DFT results

Sc2GaAlO6 (space group #146)
functional: r2SCAN+rVV10
theoretical Eg: 5.47 eV

ordered In0.5Ga0.5N (space group #156)
functional: GW (G0W0@PBE)
theoretical Eg: 0.69 eV
experiment: In0.5Ga0.5N (alloy, wurtzite, P63mc): band gap = 1.75 eV (film, 295 K, optical absorption)